First-principles data

formula, symmetry, system, functional, remark, result, experiment
rutile GeO2, P42/mnm, +0.8% biaxial strain in the (001) plane, MACE-MPA-0 (machine-learned potential), without LO-TO splitting, ω_max(Γ) 763 1/cm, "unstrained GeO2 (rutile, P42/mnm): highest zone-centre phonon = 870 cm⁻¹ (B2g Raman)"
La2PbSnO6, R-3, -, DFT (PBE), -, formation energy -2.3 eV per atom, -
tetragonal perovskite BaTiO3, -, -4.5% uniaxial deformation along [001], DFT (PBE), -, volume 13 Å³/atom, unstrained BaTiO3 (P4mm): volume = 12.85 Å³/atom (diffraction)
Ta3MoO6, R3, +0.5% uniaxial strain along [0001], DFT (PBEsol), -, density of electronic states g(E) within roughly 0.2 eV on either side of the Fermi level 0.533 states/eV per atom; energy relative to the unstrained structure 0.245 meV atom⁻¹; uniaxial stress (tension positive) 1.705 GPa, -
Fe2Co7Mn, P3m1, -, DFT (PBE), doubtful, volume 11 Å³/atom, -
TaNbN2, P-6m2, -, DFT-LDA, -, volume 10 Å³/atom, -
Pb2FeGe2O7, P-421m, -, PBE+U, -, largest local magnetic moment (spin contribution) 3.710 μ_B, -
HfSnTe4, P-3m1, -, hybrid DFT (HSE06), -, computed E_gap 0.0 eV, -
SiGe, I-4m2, -, DFT (PBE), -, formation energy 0.3 eV per atom, -
Cu3Fe, Fm-3m, -, DFT (PBE), -, total magnetic moment per atom 0.7 μB/atom, -
Cs2TeCl3Br3, R3m, -, DFT (PBE), -, hole conductivity effective mass (directional harmonic mean) 1.741 m₀, -
Zr2Ti2VN5, R-3m, +1.6% isotropic strain within the (0001) plane, DFT (PBE), -, volume 11 Å³/atom, -
Cs2WI6, Fm-3m, -, DFT (PBE), -, ν_VRH 0.284; vL (polycrystal) 1.681 km/s; polycrystalline shear wave velocity 0.923 km/s; ΘD (elastic) 85.62 K, -
HfZrC2, R-3m, "ε_biax = +3% in the (0001) plane, all other strains zero", PET-MAD-S 1.6 (machine-learned potential), -, energy relative to the unstrained structure 36.09 meV atom⁻¹; mean in-plane stress (negative in compression) 14.29 GPa, -
Sn2S3Te, C2, at 0.5 GPa, B3PW91, -, computed minimum direct energy gap 2.652 eV, -
Hf2Ti2C3N, R3m, external pressure of 12 GPa, optB88-vdW, -, density of electronic states g(E) within roughly 0.2 eV on either side of the Fermi level 0.174 states/eV per atom, -
PbSnCl4, -, "2D slab, constrained to the PbSnBr4 lattice", SCAN, -, ionization potential 7.2 eV, -
LuInO3, Pnma, -, SevenNet-0 (machine-learned potential), -, ΔE relative to C2/m 8.08 meV atom⁻¹, -
Al8PAs7, Pm, constrained to the Ga8PAs7 lattice, DFT (PBE), -, effective mass of electrons 0.32 m₀, -
alpha-MoSi2, I4/mmm, -, DFT (PBE), -, volume 14 Å³/atom, volume = 13.42 Å³/atom (diffraction)
GeSi2C2Sn, P3m1, -, rev-vdW-DF2, -, density of electronic states g(E) within roughly 0.2 eV on either side of the Fermi level 0.306 states/eV per atom, -
GeZrO3, I4/m, external pressure of 1.5 GPa, rev-vdW-DF2, -, effective mass of electrons 0.44 m₀, -
NbWTi2O8, Cm, -, DFT (r2SCAN), -, lattice parameter a 12.53 Å; b lattice parameter 3.848 Å; length of lattice vector c 6.596 Å; density 5.577 g/cm^3; avg. NN distance rNN 1.890 Å; conventional unit cell angle β 110.5 °, -
Ag3Cu3Al2, R-3m, -, PBEsol+SOC, -, density of electronic states g(E) within roughly 0.2 eV on either side of the Fermi level 0.277 states/eV per atom, -